Computed values

Q: What does RPBE give for rhombohedral CoFe [R-3m, No. 166]?
A: The density of states within about 0.4 eV of the Fermi level is 1.111 states/eV per atom, the spin polarisation near the Fermi level is -42.85 % and the largest spin moment on one atom is 2.489 μB.
As measured, CoFe (Pm-3m) has an ordered moment of 2.9 μB (for Fe).

Q: What does DFT-PBEsol give for a 2D sheet of ZrSnSe2Te2 (strained -1.5% along both in-plane axes) (remark: doubtful)?
A: The work function is 5.3 eV.

Task: estimate the SevenNet-l3i5 (machine-learned potential) result for modified-fluorite ruthenium dioxide.
Answer: longitudinal speed of sound in a polycrystal 7.439 km/s, transverse speed of sound in a polycrystal 3.511 km/s and elastic Debye temperature 549.8 K
In experiments on RuO2 (P42/mnm), the Debye temperature is 587 K (single crystal, calorimetric, T^3 term of specific heat).

Task: estimate the PBE+D3(BJ) result for trigonal MgBrI [P3m1, No. 156].
Answer: lattice constant a 3.982 Å, lattice constant c 6.529 Å, density 4.280 g/cm³, mean distance to the nearest neighbour 2.770 Å, shortest distance from I to its first shell of neighbours 2.878 Å and longest distance from I to its first shell of neighbours 2.878 Å

Q: What does r2SCAN+D3(BJ)-ATM give for hexagonal ordered InSe0.5S0.5 [P-6m2, No. 187] (P-6m2 ordering, 33% unlike pairs)?
A: The volume is 28 Å³/atom.

Q: What does DFT-PBE give for cubic MoIrSi [F-43m, No. 216]?
A: The volume is 17 Å³/atom.

Task: estimate the PET-MAD-S 1.6+D3(BJ) (machine-learned potential) result for rhombohedral ZrSiC2 [R3m, No. 160] (remark: without LO-TO splitting).
Answer: highest zone-center phonon frequency 789 cm-1

Task: estimate the DFT-r2SCAN result for HfGeSi2O8 [P3m1].
Answer: computed band gap 4.8 eV

Task: estimate the DFT (LDA) result for GeBr4 [P21/c] (+1.5% biaxial strain in the (001) plane).
Answer: computed band gap 2.7 eV

Q: What does PBE+D3(BJ) give for InAlBi2 [P3m1]?
A: The bulk modulus is 39 GPa.

Q: What does DFT-PBEsol give for tetragonal CsPbICl2 [P4/mmm, No. 123]?
A: The volume is 40 Å³/atom.

Task: estimate the DFT-HSE06 result for CsOs2O6 [Fd-3m].
Answer: computed band gap 0.0 eV
Experiment gives CsOs2O6 (Fd-3m) a band gap of 0 eV (β-pyrochlore, a metal, no gap).